GGA-PBE gives ZrMoS₈ in P422, no. 89 an atomic volume of 19.3 Å³/atom.
GGA-PBEsol gives MnCoB₂P₂ in Pm, no. 6 an atomic volume of 10.2 Å³/atom.
revTPSS predicts that Ge₂STe in P4/mmm, no. 123 has an atomic volume of 23.2 Å³/atom.
GGA-PBE gives NiWF₆ in R-3, no. 148 (remark: doubtful) an atomic volume of 13.9 Å³/atom.
LDA predicts that Sb₂TeSe in P3m1, no. 156 has an atomic volume of 28.6 Å³/atom.
r²SCAN gives Sc₃In₂Al₃N₈ in Cm, no. 8 an atomic volume of 10.7 Å³/atom.
MACE-MPA-0 (machine-learned potential) predicts that TaO2 in I41/a has an atomic volume of 11.9 Å³/atom.
EAM (force field) gives alpha2-trititanium aluminide (under uniaxial strain of -0.5% in the [0001] direction) an atomic volume of 17.2 Å³/atom. In the lab, unstrained Ti3Al (P63/mmc) shows a volume of 16.72 Å³/atom (300 K, diffraction).